Compound, Symmetry, System, Functional, Remark, Result, measured
cesium iron fluoride CsFeF6, R-3m, -, TM, -, volume 16.3 Å³/atom, -
Mn2F3I, Cm, -, DD-RSH-CAM, not the ground state, net moment 1.67 μB/atom, -
intermetallic TaNiGa, P-62m, -, MS-B86bl, -, density of states within about 0.2 eV of the Fermi level 0.442 states/eV per atom, -
SrTaIr, P4/nmm, -, GGA-PBEsol, -, phonon-limited resistivity at 300 K 17.7 μΩ cm, -
intermetallic W4VRu, P4/mmm, -, HSE, doubtful: it includes the strain energy of another functional's geometry, energy of formation 0.04 eV/atom, -
beryllium zinc selenide BeZnSe2, P-4m2, -, MACE-MPA-0 (machine-learned potential), -, energy of formation -0.74 eV/atom, -
zirconium molybdenum sulfide ZrMo2S8, C2/m, -, r2SCAN+D3(BJ), without LO-TO splitting, top optical phonon 491 cm-1, -
intermetallic Hf2Mn, I4/mmm, -, HSE, -, density of states within about 0.2 eV of the Fermi level 0.882 states/eV per atom; mean Fermi velocity 3.174 10⁵ m/s; shear modulus (Hill average) 75.04 GPa; Young's modulus (Hill average) 188.6 GPa; elastic constant C11 280.4 GPa; elastic constant C12 60.16 GPa, -
WAlSe2S2, Cmmm, -, SevenNet-l3i5 (machine-learned potential), doubtful: the cell and its end members may not have kept one structure, energy of mixing from WAlS4 and WAlSe4 in the Cmmm structure -10.68 meV/atom, -
intermetallic LaTiAu2Ga, I-4m2, -, optB86b-vdW, -, volume 21.1 Å³/atom, -
tin lead silicide Sn2PbSi, P3m1, -, r²SCAN, -, lowest optical phonon at the zone centre (negative if imaginary) 23.48 cm⁻¹, -
Sr2Cu2ZnO2S2, I4/mmm, -, HISS, -, theoretical band gap 3.07 eV, band gap = 2.7 eV
Al3PAs2, P3m1, -, r²SCAN, -, energy of formation -0.66 eV/atom, -
Ga2AlPN2, Imm2, -, r²SCAN, -, volume 13.8 Å³/atom, -
Cu2CdSnS2Te2, Fmm2, P = 2 GPa, r2SCAN+rVV10, doubtful: the gap is so narrow that the bands may be crossed or inverted, theoretical smallest direct gap 0.102 eV, -
B3AlP3As, Amm2, at 3 GPa, GFN1-xTB (tight binding), without LO-TO splitting, top optical phonon 718 cm-1, -
zirconium tantalum boride ZrTaB4, P6/mmm, 1:1 superlattice, HISS, -, theoretical band gap 0.00 eV, -
ordered Cd0.4Zn0.6Te, I-4m2, -, GGA-PBEsol, -, volume 30.3 Å³/atom, -
Cd2HfO4, C2/m, +2.25% biaxial strain in the (001) plane, GGA-PBEsol, -, lowest optical phonon at the zone centre (negative if imaginary) 52.41 cm⁻¹, -
intermetallic Ti2ZnAl3, Cmmm, -, TPSS, -, density of states within about 0.2 eV of the Fermi level 0.503 states/eV per atom, -
lithium silver lead iodide LiAgPb2I6, R3, -, MACE-MPA-0 (machine-learned potential), -, lowest optical phonon at the zone centre (negative if imaginary) 21.21 cm⁻¹, -
FrMgI3, P63/mmc, -, GGA-PBEsol, -, bulk modulus 12 GPa, -
tungsten aluminum boride WAlB4, P6/mmm, -, MACE-MPA-0 (machine-learned potential), -, bulk modulus 326 GPa, -
ordered Hf0.75Zr0.25, Pmm2, -, GGA-PBEsol, without LO-TO splitting, top optical phonon 166 cm-1, -
Al2Si2S5O, Cm, -, HISS, -, volume 17.3 Å³/atom, -
potassium tin phosphide KSnP, R3m, -, GGA-PBEsol, -, hole mass (harmonic mean over directions) 0.401 m_e; shear modulus (Hill average) 19.06 GPa; Young's modulus (Hill average) 47.50 GPa; elastic constant C11 68.03 GPa; elastic constant C12 21.28 GPa, -
intermetallic Rh5Sn3, Cmmm, -, HSE, -, theoretical band gap 0.00 eV, -
Cs2Na3LiP2, Pm, -, r²SCAN, doubtful, hole mass (harmonic mean over directions) 1.164 m_e, -
tantalum silicide TaSi2, Cmcm, using the ZrSi2 cell parameters, GGA-PBEsol, -, lowest optical phonon at the zone centre (negative if imaginary) 30.75 cm⁻¹, -
intermetallic TiPdPb, F-43m, -, GGA-PBEsol, doubtful, static permittivity 31.9, -
Cu2GeCl6, R-3, -, TM, -, theoretical smallest direct gap 0.773 eV, -
ordered Ge0.25Sn0.625Si0.125, Cmm2, (001) plane strained biaxially by -1.5%, r²SCAN, -, lattice constant a 4.320 Å; lattice constant b 10.95 Å; lattice constant c 10.55 Å; density 5.104 g/cm³; mean distance to the nearest neighbour 2.605 Å; shortest distance from Si to its first shell of neighbours 2.607 Å, -